TiVO4 (Pmn21), (100) surface, 7.3 Å film by DFT (PBE) => ionisation energy 4.22 eV
Hf2ZrS6 (C2/m, no. 12), ultrathin sheet, 2 layers by HSE06@PBE => ionisation energy 6.88 eV
2H-WSSe (P6_3mc, no. 186), ultrathin sheet, 1 layer by DFT (PBE) (remark: doubtful) => ionisation energy 5.06 eV
ScGaN2 (P3m1), (11-20) surface, 5.1 Å film by DFT (PBE) => ionisation energy 4.42 eV
beta-plumbous oxide (Pbcm, no. 57), ultrathin sheet, 3 layers by r2SCAN+rVV10 => ionisation energy 5.00 eV
PbMnCl2I2 (P2/m), sheet, 2 layers by HSE06 hybrid DFT => ionisation energy 6.74 eV
KSbS2 (C2/c), (001) surface, 11.7 Å film by DFT (PBEsol) => ionisation energy 4.72 eV
BiSbSTe2, sheet by r2SCAN+rVV10 => ionisation energy 5.35 eV
(001) orthorhombic calcium dibromide surface, 6.5 Å film by optB86b-vdW => ionisation energy 6.32 eV
(110) TiSnS4 surface (Imma, no. 74), 12.5 Å film by RPBE => ionisation energy 5.94 eV
(110) zinc blende aluminum monophosphide surface (F-43m, no. 216), 7.7 Å film by DFT (PBE) => ionisation energy 5.78 eV
(100) titanium orthosilicate surface (Cmmm, no. 65), 6.3 Å film by HSEsol => ionisation energy 9.07 eV
GeAsSe, neutral Se_Ge defect (site 1 of 2) in a sheet, 24-atom cell by DFT (PBE) (remark: doubtful) => ionisation energy 5.01 eV
(100) MgCd2S3 surface (Pmn2_1, no. 31), 6.1 Å film by HSE06@PBE => ionisation energy 6.71 eV
(110) ordered Ge0.5Si0.5O2 surface (C222_1, no. 20), 15.2 Å film by HSE06@PBE => ionisation energy 9.64 eV
Sr2NF (R-3m), (11-20) surface, 3.8 Å film by PBE0@PBE => ionisation energy 3.22 eV
ordered Mg0.5Cd0.5Cl2 (C2/m, no. 12), ultrathin sheet, 1 layer by PBEsol+D3 => ionisation energy 7.96 eV
(11-20) alpha-lithium aluminium oxide surface, 7.1 Å film by PBEsol+D3(BJ) => ionisation energy 5.73 eV
Al5InGa2Se8, sheet by PBE+D3(BJ) (remark: doubtful) => ionisation energy 5.81 eV
fluorite-type SrCl2 (Fm-3m), (110) surface, 12.2 Å film by r2SCAN meta-GGA => ionisation energy 6.43 eV
tin(IV) oxide, (001)-oriented slab, about 8 Å thick, with Ge for the outermost Sn by HSE06 hybrid DFT => ionisation energy 8.66 eV
(111) red copper oxide surface (Pn-3m, no. 224), 9.8 Å film by HSE06 hybrid DFT => ionisation energy 5.45 eV; vs experiment: ionisation energy 5.78 eV ((111) face, 90 K, 6 eV laser photoemission)
(11-20) yttrium monoaluminate surface (R-3c, no. 167), 10.6 Å film by SCAN => ionisation energy 6.77 eV
ordered WSe1.5S0.5 (Cm, no. 8), ultrathin sheet, 2 layers by r2SCAN+D3(BJ) (remark: doubtful) => ionisation energy 5.50 eV
(11-20) GaAlNAs surface (P3m1, no. 156), 3.6 Å film by r2SCAN meta-GGA => ionisation energy 5.74 eV
(001) α-sodium vanadium trioxide surface, 11.1 Å film by DFT (PBEsol) => ionisation energy 6.86 eV
CdGeI6 (P312), sheet, 2 layers by PBE+D3 => ionisation energy 6.00 eV
(110) 3C-carborundum surface (F-43m, no. 216), 10.8 Å film, hydrogen-capped by PBEsol+D3(BJ) => ionisation energy 5.06 eV
(110) cubic cadmium(II) selenide surface (F-43m, no. 216), 4.4 Å film by HSEsol => ionisation energy 6.40 eV; vs experiment: CdSe (phase not stated): ionisation energy 6.62 eV (single crystal, (110) face, 1x1 surface)
(11-20) Al2NP surface (R3m, no. 160), 8.6 Å film by PBE+D3(BJ) => ionisation energy 4.97 eV
alpha-germanium(II) sulfide, ultrathin sheet, 4 layers by rVV10 => ionisation energy 5.12 eV; vs experiment: GeS (orthorhombic layered, Pnma): ionisation energy 5.74 eV (XPS)
LaCuOSe (P4/nmm), (100) surface, 8.0 Å film by DFT (PBEsol) => ionisation energy 3.66 eV